First-principles data

DFT-r2SCAN predicts that B2 LaMg has a formation energy per atom of -0.12 eV atom⁻¹. Measurements on LaMg (Pm-3m) find a formation enthalpy of -5.7 kcal/mol (298 K).
PBE0 gives zabuyelite (lithium carbonate) (space group C2/c, no. 15) a theoretical bandgap energy of 8.06 eV. When it is measured, the optical gap is 7.5 eV (roughly, between 7.1 and 7.6 eV by the onset's assumed shape, at 295 K, by reflection electron energy loss spectroscopy).
r2SCAN+rVV10 gives monoclinic chromium(II) sulfide an atomisation energy per atom of 4.30 eV atom⁻¹. Experimentally, CrS (phase not stated) has a cohesive energy of 824 kJ/mol (heats of formation).
rVV10 gives GaS$_{9}$SbTb$_{4}$ (space group Aea2, no. 41) a unit-cell parameter a of 13.666 Å, a cell length b of 14.002 Å and a lattice parameter c of 14.204 Å. In the lab, GaS9SbTb4 (Aea2) shows a = 13.53, b = 13.85, c = 14.05 Å (293 K, diffraction, on the paper's own axes).
r2SCAN, Reuss's bound at 300 K gives sinoite (disilicon dinitride oxide) a bulk modulus K of 141 GPa.
OFR2 predicts that olivine S$_{4}$Tm$_{2}$Zn (remark: 4f levels left out) has a theoretical bandgap energy of 2.43 eV. In the lab, S4Tm2Zn (Pnma) shows a band gap of 3.6 eV (olivine type).
DFT-r2SCAN predicts that omeiite (As$_{2}$Os) has a formation energy per atom of -0.28 eV atom⁻¹.
BEEF-vdW gives ZrI3 (space group Pmmn) a formation energy per atom of -0.96 eV atom⁻¹. In experiments on ZrI3 (phase not stated), the formation enthalpy is -397.48 kJ/mol (298 K).
RPBE gives hexagonal GePd$_{2}$ a volume per atom of 15.8 A^3/atom.
MS2 gives skutterudite CoAs3 (space group Im-3) a shear modulus (isotropic average) of 98.6 GPa, a tensile modulus (isotropic) of 233 GPa, an isotropic Poisson's ratio of 0.182, an elastic stiffness coefficient c$_{11}$ of 271 GPa, an elastic stiffness coefficient c$_{12}$ of 48.0 GPa and an elastic stiffness coefficient c$_{13}$ of 48.0 GPa.
vdW-DF2 predicts that rock-salt cesium hydride has an elastic stiffness coefficient c$_{33}$ of 25.1 GPa, an elastic stiffness coefficient c$_{44}$ of 5.3 GPa and an elastic stiffness coefficient c$_{66}$ of 5.3 GPa.
r2SCAN, corrected for spin-orbit coupling gives calcium iodide (space group P$\bar{3}$m1, no. 164) a formation energy per atom of -1.85 eV atom⁻¹. Experimentally, CaI2 (P-3m1) has a formation enthalpy of -127.8 kcal/mol.
rVV10 predicts that As2O5 (space group P212121) has a volume per atom of 12.8 A^3/atom. Experiment gives it a volume of 12.07 Å³/atom (diffraction).
LAK gives AlB2-type chromium diboride a shear modulus (isotropic average) of 214 GPa, a tensile modulus (isotropic) of 496 GPa, an isotropic Poisson's ratio of 0.158, an elastic stiffness coefficient c$_{11}$ of 646 GPa, an elastic stiffness coefficient c$_{12}$ of 109 GPa and an elastic stiffness coefficient c$_{13}$ of 80.2 GPa. When it is measured, the shear modulus is 175 GPa (single crystal, 300 K, rectangular parallelepiped resonance), the Young's modulus is 540 GPa, the Poisson's ratio is 0.207 (300 K, Hill average of measured elastic constants), the C11 is 583.7 GPa (single crystal, 300 K, rectangular parallelepiped resonance), the C12 is 117.3 GPa (single crystal, 300 K, rectangular parallelepiped resonance) and the C13 is 119.7 GPa (single crystal, 300 K, rectangular parallelepiped resonance).
PBE0 predicts that montebrasite (AlHLiO$_{5}$P) has a formation energy per atom of -2.47 eV atom⁻¹.
PBE0 gives cesium tellurium iodide (space group Fm$\bar{3}$m, no. 225) a theoretical smallest direct gap of 2.93 eV.
DFT-HSE06 gives antiferroelectric orthorhombic lead hafnate a shear modulus (isotropic average) of 77.5 GPa, a tensile modulus (isotropic) of 193 GPa, an isotropic Poisson's ratio of 0.247, an elastic stiffness coefficient c$_{11}$ of 189 GPa, an elastic stiffness coefficient c$_{12}$ of 78.6 GPa and an elastic stiffness coefficient c$_{13}$ of 59.0 GPa.
SCAN gives L12 IrMn$_{3}$ a formation energy per atom of -0.37 eV atom⁻¹.
PBE+D3 gives L21 HfRu$_{2}$Sn a formation energy per atom of -0.64 eV atom⁻¹.
revTPSS predicts that chalcopyrite ZnGeP2 (space group I-42d) has a formation energy per atom of -0.15 eV atom⁻¹. In the lab, it shows a formation enthalpy of -96.7 kJ/mol.
optB88-vdW predicts that KSb (space group P2$_{1}$/c, no. 14) has a volume per atom of 37.8 A^3/atom. In the lab, KSb (P21/c) shows a volume of 37.39 Å³/atom (diffraction).
rev-vdW-DF2 gives PbTaSe2 (space group P-6m2) a longitudinal sound velocity of 3.17 km s⁻¹, a shear wave velocity of 1.53 km s⁻¹ and a Debye temperature of 155 K. In the lab, it shows a Debye temperature of 144 K (single crystal, calorimetric, low-temperature heat capacity).
AM05 gives Sr2SnSe5 (space group P21212) a volume per atom of 26.8 A^3/atom. In the lab, Sr2SnSe5 (P21212) shows a volume of 26.77 Å³/atom (293 K, diffraction).
RPBE predicts that ZB indium phosphide has a bulk modulus K of 54 GPa. In experiments on it, the bulk modulus is 72.3 GPa (zincblende, 300 K, derived from measured elastic stiffnesses).
B3LYP predicts that thallium arsenic selenide (space group R3m, no. 160) (remark: it relaxed far from the starting structure) has a shear modulus (isotropic average) of 1.20 GPa, a tensile modulus (isotropic) of 3.32 GPa, an isotropic Poisson's ratio of 0.382, an elastic stiffness coefficient c$_{11}$ of 8.5 GPa, an elastic stiffness coefficient c$_{12}$ of 3.7 GPa and an elastic stiffness coefficient c$_{13}$ of 4.3 GPa. As measured, Tl3AsSe3 (R3m) has a C11 of 33.9 GPa (acoustic velocity).
DFT-PBEsol gives hexagonal iron germanide (space group P6/mmm, no. 191) a formation energy per atom of -0.18 eV atom⁻¹.
vdW-DF2 gives full-Heusler GeRu$_{2}$V a unit-cell parameter a of 6.172 Å.
G0W0 and the Bethe-Salpeter equation, for the lowest exciton, which may be dark or indirect predicts that alpha-magnesium hydride (based on the r2SCAN crystal structure) (remark: estimated for the indirect exciton, with the direct one at 6.58 eV) has a theoretical optical energy gap of 5.68 eV.
r2SCAN+D3 gives Ba$_{4}$O$_{10}$Ru$_{3}$ (space group Cmce, no. 64) a volume per atom of 14.6 A^3/atom.
LC-ωPBE predicts that alabandite (manganese sulfide) (based on the r2SCAN crystal structure) has a theoretical bandgap energy of 7.74 eV.
revTPSS gives 211 MAX phase AlCTa$_{2}$ a bulk modulus K of 207 GPa. As measured, it has a bulk modulus of 251 GPa (by compression in a diamond-anvil cell).
r2SCAN+rVV10 predicts that Bi$_{4}$Ce$_{3}$Pd$_{3}$ (space group I$\bar{4}$3d, no. 220) has an atomisation energy per atom of 4.54 eV atom⁻¹.